{"compound": "In8Se", "space_group": "I4/mmm", "method": "r²SCAN+rVV10", "crystallographic density Dx [g/cm3]": 7.14, "formation energy ΔEcp relative to the most competing phases [meV/atom]": 91, "E_coh [eV per atom]": 2.71, "Fermi-level density of states [per eV per atom]": 0.43}
{"compound": "Ti4InN", "space_group": "Cmcm", "method": "r2SCAN", "atomic volume [A^3/atom]": 15}
{"compound": "MnFe6Ga6", "space_group": "R-3m", "method": "r2SCAN", "shear modulus [GPa]": 41, "tensile modulus [GPa]": 111}
{"compound": "(112) Ca2AgSbO6 surface", "space_group": "P21/c", "method": "r²SCAN+rVV10", "surface energy per unit area [J m⁻²]": 1.1}
{"compound": "In(IO3)2(OH)·H2O", "space_group": "P-1", "method": "r²SCAN+rVV10", "E_form [eV per atom]": -0.9}
{"compound": "ZrTiSe4", "space_group": "P2/m", "method": "optB86b-vdW", "atomic volume [A^3/atom]": 23, "observed": "volume 23.13 Å³/atom (diffraction)"}
{"compound": "NiSeO4", "space_group": "Cmcm", "method": "a learned potential, on slabs that it relaxed and DFT didn't", "average surface energy of the equilibrium crystal shape from slabs relaxed with a machine-learned potential rather than DFT [J m⁻²]": 0.77, "fractional contribution of the dominant facet family to the Wulff surface area, using MLFF-relaxed rather than DFT-relaxed slabs [%]": 41, "flatness of the Wulff construction from slabs optimized with a machine-learned interatomic potential and not with DFT": 1.35, "equilibrium crystal shape (ECS) elongation from MLFF-relaxed slabs without DFT relaxation": 1.03, "ECS sphericity from MLFF-relaxed slabs without DFT relaxation": 0.91}
{"compound": "Zr2Be2Pb", "space_group": "P4/mbm", "system": "(201) surface", "method": "r2SCAN", "work function φ [eV]": 4.0}